First-principles data

Formula; Symmetry; Case; expt.; Functional; Remark; Calculated band gap [eV]
RbKNaAs; P63mc; -; -; PBEsol; -; 0.16
TaRhNi4; F-43m; -; -; SCAN+rVV10; -; 0.00
CaPd7; Fm-3m; -; -; HSE12; -; 0.00
RbMgH2F; P4/mmm; +2.25% uniaxial strain along [110]; -; WC; -; 2.47
Cu2HgGeTe2SSe; Cm; -1.2% uniaxial strain along [001]; -; r2SCAN; -; 0.00
Ag2PbSnCl6; R3; -; -; r2SCAN; -; 3.29
FeSbO4; Cmmm; -; -; PBEsol; doubtful: it relaxed to a cell whose proportions differ from the given one's by over 8%; 0.00
wurtzite gallium monophosphide; -; -; GaP (wurtzite, P63mc): band gap = 2.13 eV (nanostructure, 4 K); HSE06; -; 2.21